According to MACE-MPA-0 (machine-learned potential), YScGaN₃ (P3m1, trigonal) has a softest optical mode frequency at q = 0 (negative if unstable) of 63.06 cm^-1.
Experimentally, BaMnSb2 (I4/mmm) has an ordered moment of 3.95 μB (for Mn, at 4 K, by neutron diffraction, on a single crystal). According to PBE+U, BaMnSb₂ (I4/mmm, tetragonal) has a maximum spin magnetic moment on a single atom of 4.371 μB.
Experiment gives unstrained AlAs (F-43m) a band gap of 2.23 eV (4 K). According to GW (G₀W₀@PBE), wurtzite AlAs ((101̄0) in-plane biaxial strain of -3%) has a theoretical E_gap of 1.9 eV.
According to LDA, Sr₂HfNbO₆ (P4/mmm, tetragonal) (+2.25% uniaxial deformation along [110]) has an a of 5.747 Å, a unit cell dimension c of 4.010 Å, a calculated density of 6.806 g cm⁻³, a mean nearest-neighbor separation of 2.170 Å, a minimum first-shell coordination distance d_min of Sr of 2.835 Å and a maximum first-shell Sr–neighbour separation r_max of 2.874 Å.
According to SevenNet-0 (machine-learned potential), wurtzite InN (P63mc) has a softest optical mode frequency at q = 0 (negative if unstable) of 77.98 cm^-1.
According to GGA-PBE, ZnCuO₂ (P4/mmm, tetragonal) has a density of states at the Fermi level of 0.366 states/eV per atom and a ⟨vF⟩ of 4.669 10⁵ m/s.
According to PET-MAD-S 1.6+D3(BJ) (machine-learned potential), InGa3Se3S (P3m1) (+1.5% uniaxial strain along [1-100]) (remark: without LO-TO splitting) has a highest optical phonon frequency at Γ of 311 cm^-1.
At the GFN1-xTB (tight binding) level, Si₂GeSn (P3m1, trigonal) (pressure: 1 GPa) (remark: without LO-TO splitting) shows a highest optical phonon frequency at Γ of 447 cm^-1.